YNiAu (space group C2/m) by r2SCAN => mean Bader basin volume (Y) 15.1 Å³, mean Bader basin volume (Ni) 16.4 Å³, mean Bader basin volume (Au) 24.5 Å³
CuNi2IrO6 (space group P1) by r2SCAN+U => mean Bader charge (Cu) 1.26 e, mean Bader charge (Ni) 1.38 e, mean Bader charge (Ir) 2.16 e, mean Bader charge (O) -1.03 e
ZnC2O4·4H2O (space group P3121) by r2SCAN+rVV10 => electrons per atom (filled shells, Zn 3d) 10, band centre from the valence band top (filled shells, Zn 3d) -3.58 eV, electrons per atom (filled shells, H 1s) 0.4, band centre from the valence band top (filled shells, H 1s) -7.08 eV, electrons per atom (filled shells, C 2p) 1.9, band centre from the valence band top (filled shells, C 2p) -6.50 eV
Ba2CeZrS6 (space group P21/c) by r2SCAN+rVV10 => calculated least direct gap 1.29 eV
Ta2NiIr (space group I4/mmm) by r2SCAN => plasma frequency 6.30 eV, rms Fermi velocity 6.00 ×10⁵ m/s, resistivity times mean free path 7.87 ×10⁻¹⁶ Ω m², lowest plasma frequency 6.25 eV, highest plasma frequency 6.39 eV, resistivity times mean free path along best axis 7.52 ×10⁻¹⁶ Ω m²
Ag6AuIn (space group P-6m2) by r2SCAN => plasma frequency 6.77 eV, rms Fermi velocity 11.2 ×10⁵ m/s, resistivity times mean free path 12.8 ×10⁻¹⁶ Ω m², lowest plasma frequency 6.27 eV, highest plasma frequency 7.66 eV, resistivity times mean free path along best axis 10.1 ×10⁻¹⁶ Ω m²
U3NpOs2 (space group Cm) by r2SCAN => resistivity times mean free path along worst axis 36.3 ×10⁻¹⁶ Ω m²
LaZrTaN3 (space group P21/m) by r2SCAN => elastic constant (C46) -6.3 GPa
Mg4IrPt3 (space group P4/mmm) by r2SCAN => permittivity at 633 nm (ε1) -14, permittivity at 633 nm (ε2) 17
Ti4WIr3 (space group P4/mmm) by r2SCAN => mean Bader charge (Ti) 1.46 e, mean Bader charge (W) -1.09 e, mean Bader charge (Ir) -1.58 e
NiMnFeSe3 (space group P21/m) by HSE06 => calculated band gap 0.0 eV
CaMgNi (space group P-62m) by r2SCAN => mean Bader basin volume (Ca) 14.9 Å³, mean Bader basin volume (Mg) 10.1 Å³, mean Bader basin volume (Ni) 37.7 Å³
Pd2GeSb (space group Pmc21) by r2SCAN => absorption of a small sphere in water (400 to 700 nm) 17 μm²/μm³, absorption of a small sphere in water (700 to 1350 nm) 5.4 μm²/μm³
La3Nb2P2N4 (space group I4/mmm) by r2SCAN => plasma frequency 2.39 eV, rms Fermi velocity 4.34 ×10⁵ m/s, resistivity times mean free path 41.6 ×10⁻¹⁶ Ω m², lowest plasma frequency 0.59 eV, highest plasma frequency 2.90 eV, resistivity times mean free path along best axis 29.2 ×10⁻¹⁶ Ω m²
AlB2-type zirconium boride by r2SCAN => shear modulus 238 GPa, Young's modulus 538 GPa, Poisson ratio 0.13, density 6.07 g/cm³, hydrostatic bulk modulus 243 GPa, universal anisotropy index 0.15 [measured: shear modulus = 220 GPa (ceramic, >95% dense), Young's modulus = 500 GPa (298 K, common value for TiB2, ZrB2 and HfB2), Poisson's ratio = 0.135 (single crystal, 300 K, rectangular parallelepiped resonance), density = 6.085 g/cm³ (theoretical density), bulk modulus = 218 GPa]
CoPtZn2 (space group Fm-3m) by r2SCAN => nearest neighbours (Co–Zn) 2.58 Å, nearest neighbours (Pt–Zn) 2.58 Å